First-principles data

r2SCAN meta-GGA predicts that rock salt CeN has a V/N of 16.4 Å3/atom. Measurements on it find a volume of 15.73 Å³/atom (diffraction).
DFT (PBE) gives Ag2HgI4 [I-4] a V/N of 40.0 Å3/atom. In the lab, it shows a volume of 36.01 Å³/atom (diffraction).
r2SCAN meta-GGA predicts that BHf2N [R-3m] has a V/N of 12.4 Å3/atom.
r2SCAN meta-GGA predicts that B6Bi [Pm-3m] has a V/N of 10.7 Å3/atom.
rev-vdW-DF2 predicts that MgPo2 [P4_2/mnm] has a V/N of 34.5 Å3/atom.
r2SCAN meta-GGA gives Na3NbO4 [C2] a V/N of 12.0 Å3/atom. As measured, Na3NbO4 (C2/m) has a volume of 12.25 Å³/atom (300 K, diffraction).
r2SCAN meta-GGA gives MgSi2Sr2 [P4/mbm] a V/N of 27.1 Å3/atom.
r2SCAN+rVV10 predicts that Ag2GeS3 [Cmc21] has a V/N of 21.9 Å3/atom. In experiments on it, the volume is 22.06 Å³/atom (diffraction).
r2SCAN+rVV10 predicts that I2Pb [Pca2_1] has a V/N of 40.2 Å3/atom. As measured, I2Pb (R-3m) has a volume of 41.84 Å³/atom (diffraction).
r2SCAN meta-GGA predicts that HfSbY [I4/mmm] has a V/N of 25.0 Å3/atom.
r2SCAN meta-GGA gives Fe3SiH [Pm-3m] a V/N of 9.8 Å3/atom.
r2SCAN meta-GGA predicts that B2 TiZn [Pm-3m] has a V/N of 15.2 Å3/atom.